Computed values

1. VI2 [Fd-3m]: r2SCAN+rVV10 average volume per atom 31.9 Å³ per atom
2. orthorhombic Ge2 Np1 Pt2 [Fmmm, No. 69]: r²SCAN average volume per atom 19.1 Å³ per atom
3. KNi2F8 [P-1]: r2SCAN+rVV10 average volume per atom 13.1 Å³ per atom
4. orthorhombic Cl1 Fe1 O1 [Pmmn, No. 59]: PBE average volume per atom 18.5 Å³ per atom; vs measured: volume = 16.47 Å³/atom (diffraction)
5. LaCoIrSi2 [I-4m2]: PBE average volume per atom 17.1 Å³ per atom
6. Hf9Os7Hg2Bi2 [P4mm]: r2SCAN+rVV10 average volume per atom 19.3 Å³ per atom
7. tetragonal Cd1 Ru1 Zr2 [P4/mmm, No. 123]: r²SCAN average volume per atom 19.5 Å³ per atom
8. orthorhombic C7 Na1 [Cmmm, No. 65]: r2SCAN+rVV10 average volume per atom 10.8 Å³ per atom
9. monoclinic Ag2 S8 Se7 [C2, No. 5]: PBE average volume per atom 26.8 Å³ per atom
10. double perovskite Ba2ScSbO6: r²SCAN average volume per atom 13.9 Å³ per atom
11. tetragonal Ca3 Mn1 Sn1 Te2 [P4/nmm, No. 129]: r²SCAN average volume per atom 29.4 Å³ per atom
12. P2O2Cl2F2 [P21/m]: r2SCAN+D4 average volume per atom 19.4 Å³ per atom
13. VMn [Pm-3m], no spin: r²SCAN average volume per atom 11.6 Å³ per atom; vs measured: VMn (Pm-3m): volume = 12.19 Å³/atom (diffraction)
14. orthorhombic Cr1 Ge1 [Pnma, No. 62]: r²SCAN average volume per atom 15.2 Å³ per atom
15. monoclinic Br2 Rh1 Te1 Tl1 [C2/m, No. 12]: r2SCAN+rVV10 average volume per atom 27.4 Å³ per atom
16. monoclinic Bi1 Br2 I4 Mo1 [C2, No. 5]: r2SCAN+rVV10 average volume per atom 49.3 Å³ per atom